r²SCAN run on Cu2In3Ga in P-4m2, neutral Vac_{In} (site 2 of 3), 24-atom supercell, referenced to the pure elements (remark: doubtful) finished: E_f = 1.23 eV
GGA-PBEsol run on Ta4FeCo in I422 finished: mean atomic volume = 15.1 Å³ per atom
WC run on Al2MoO6 in P4_2/mnm finished: calculated direct gap E_g,dir = 0.793 eV
r²SCAN+D3(BJ) run on CuSiO3 in Pmma (remark: not the ground state) finished: lattice parameter a = 8.597 angstrom, b-axis length = 2.829 angstrom, cell parameter along the c axis = 4.623 angstrom; vs experimental value: a = 8.774, b = 2.833, c = 4.636 Å (orthorhombic, CuGeO3 type, powder, standard setting, X-ray diffraction, on the paper's own axes)
MACE-MPA-0 (machine-learned potential) run on W3MoSi8 in P4/mmm, neutral Vac_{Si} (site 3 of 4), 48-atom supercell, referenced to the pure elements finished: E_f = 2.06 eV
r²SCAN run on D011 nickel trialuminide, Ag_{Ni}, 1 out of 8 finished: electronic density of states near the Fermi level (within about 0.4 eV) = 0.262 states/eV per atom
DFT-LDA run on SnSi2Ge3(110) surface in C2/m, hydrogen-terminated film, 7.9 Å thick (remark: doubtful: it includes the strain energy of another functional's geometry) finished: E_surf with the bulk solid and H2 molecules as reference states = 0.087 J/m^2
HSE run on Sc2Rh5CuB2 in P4/mbm, neutral Sc_{Rh} (4-fold site), 40-atom host supercell finished: electronic density of states near the Fermi level (within about 0.4 eV) = 0.329 states/eV per atom
HSE run on Mg2PtSn(0001) surface in P6_3/mmc, 8.4-Å-thick slab (remark: doubtful: it includes the strain energy of another functional's geometry) finished: surface energy = 0.97 J/m^2
HSE12s run on NbPd2, (110)-cut slab, about 9 Å thick, with titanium in place of the outermost niobium finished: electron work function = 4.29 eV
HSE run on MgY2S3 in I4/mmm, (001) surface, 8.2 Å film finished: electron work function = 1.93 eV
HSE run on YTa2N4 in Cmcm, neutral C_{i}, 42-atom supercell, referenced to the pure elements (remark: doubtful: it includes the strain energy of another functional's geometry) finished: E_f = 2.50 eV
r²SCAN run on Mg3Pt4Zn in C2/m, In_{Zn}, 1 out of 4 (remark: doubtful) finished: electronic density of states near the Fermi level (within about 0.4 eV) = 0.237 states/eV per atom
GGA-PBEsol run on infinite-layer LaNiO2, Ce_{La}, 1 out of 8 finished: electronic density of states near the Fermi level (within about 0.4 eV) = 0.510 states/eV per atom, electron spin polarization in an energy window around E_F = 22.49 %, highest spin magnetic moment among all atomic sites = 0.472 μB
HSE run on Y4SiSbTe2 in P2/m, neutral Si_{Te} (site 1 of 2), 32-atom host supercell finished: electronic density of states near the Fermi level (within about 0.4 eV) = 0.175 states/eV per atom
MACE-MPA-0 (machine-learned potential) run on Zr3In in P6_3/mmc finished: enthalpy of formation = -0.24 eV per atom